Computed values

trigonal Se, -1.2% (0001) biaxial strain by PBE+D3(BJ) => lowest optical phonon at the zone centre (negative if imaginary) 128.3 cm⁻¹
HfVN₂ [P4/mmm], opposite spins on successive (100) layers by DFT-PBEsol => density of states within about 0.4 eV of the Fermi level 0.565 states/eV per atom, largest spin moment on one atom 1.341 μB, energy relative to the ferromagnetic start -35.37 meV per V atom
CdZnSSe [P3m1], +1.5% (112̄0) biaxial strain by DFT-r2SCAN => strain normal to the (11-20) plane -1.431 %
hexagonal WO₃ [P6/mmm] by DFT (LDA) => elastic constant C44 58.87 GPa, Poisson's ratio (Hill average) 0.248, longitudinal speed of sound in a polycrystal 7.389 km/s, transverse speed of sound in a polycrystal 4.276 km/s, elastic Debye temperature 574.2 K [lab value: WO3 (phase not stated): Debye temperature = 380 K (1 to 55 K, calorimetric, heat capacity)]
Zn₂GaAl₃O₈ [Cm] by MACE-MPA-0+D3(BJ) (machine-learned potential) => volume 10.2 Å³ per atom
In₂Ga₃AlP₆ [Cm] by PET-OMAD-S (machine-learned potential) => volume 21.8 Å³ per atom
Ba2SrIrO6 [Fm-3m] by DFT-PBEsol (remark: not the ground state; doubtful) => density of states within about 0.2 eV of the Fermi level 0.342 states/eV per atom, largest spin moment on one atom 1.365 μB
FePtNi2 [F-43m] by EAM (force field) => shear modulus (Hill average) 53.25 GPa, Young's modulus (Hill average) 146.8 GPa, elastic constant C11 220.6 GPa, elastic constant C12 190.6 GPa, elastic constant C44 115.2 GPa, Poisson's ratio (Hill average) 0.378
rutile TiO₂, +3% (001) biaxial strain by PET-MAD-S 1.6 (machine-learned potential) => energy relative to the unstrained cell 19.11 meV/atom, mean in-plane stress, positive in tension 9.268 GPa
CoNiSi [F4̄3m] by DFT-PBEsol => density 6.511 g/cm³, mean distance to the nearest neighbour 2.294 Å, lattice constant a 5.297 Å, mean distance from the Co site to its 4 nearest neighbours 2.294 Å
PbCdTe2 [R-3m] by DFT-PBEsol => density of states within about 0.2 eV of the Fermi level 0.114 states/eV per atom
Sc₃InAlN₅ [R3m], +3% (0001) biaxial strain by optB88-vdW => theoretical band gap 0.71 eV
Ba2BiNbO6 [P4/mmm], at 1.5 GPa by DFT-PBE => volume 16.0 Å³ per atom
α-quartz SiO2 [P3221] by WC => volume 12.9 Å³ per atom [lab value: volume = 12.56 Å³/atom (diffraction)]
TaMo₃ [Cmmm] by DFT (LDA) => density of states within about 0.2 eV of the Fermi level 0.469 states/eV per atom, mean Fermi velocity 7.289 10⁵ m/s
AgGaTe₂ [I4/mcm] by DFT-PBEsol => energy of formation 0.03 eV per atom [lab value: AgGaTe2 (I-42d): formation enthalpy = -140.2 kJ/mol]